Simulation summary

| Crystal | Space group | System | observed | Method | Remark | Computed band gap [eV] |
|---|---|---|---|---|---|---|
| Ag2GeS3 | Cmc21 | -3.6% uniaxial strain along [010], other dimensions held | unstrained Ag2GeS3 (Cmc21): band gap 1.98 eV (optical absorption edge) | DFT-r2SCAN | doubtful: two programs disagree under PBEsol | 0.95 |
| Cu4AlGa2BS8 | C2 | - | - | DFT-HSE06 | - | 2.79 |
| Mg2AlO4 | I4/mmm, #139 | - | - | DFT-r2SCAN | - | 0.00 |
| Sc5Co4Si | P4/mmm, #123 | - | - | vdW-DF-cx | - | 0.00 |
| Mg3Zr4Al | P4/mmm, #123 | - | - | WC | - | 0.00 |
| Bi2In2Sb2Te9 | C2/m, #12 | - | - | HSE06+D3(BJ) | - | 0.27 |
| NbMoN2 | R-3m, #166 | at 3 GPa | - | r²SCAN+rVV10 | - | 0.00 |
| C6H5NO2 | P-1 | at 2 GPa | - | HSE06+D3 | doubtful: two programs disagree under rVV10 | 4.26 |
| PtV2Ge4 | R-3m | - | - | HISS | - | 0.00 |
| BaYMn2O6 | P4/mmm, #123 | - | - | PBEsol+DMFT | - | 0.00 |
| Y2Zr2BiSb | I4mm, #107 | - | - | DFT-PBEsol | - | 0.00 |
| Hf4Se5S3 | Pm, #6 | Pm order with 33% unlike pairs | - | AK13 | - | 1.22 |
| CoIrAl2 | I4/mmm, #139 | on the lattice of CoNiAl2 | - | revTPSS | - | 0.00 |
| Ca4H6BrCl | C2/m, #12 | +3% uniaxial strain along [010], other dimensions held | - | DFT-HSE06 | - | 2.66 |
| 2H-NbSe2 | P63/mmc | +2% uniaxial strain along [11-20] | unstrained NbSe2 (2H, P63/mmc): band gap 0 eV (a metal, no gap) | vdW-DF3-opt1 | - | 0.00 |
| PdTeSe | Pmn21, #31 | - | - | DFT-HSE06 | - | 0.00 |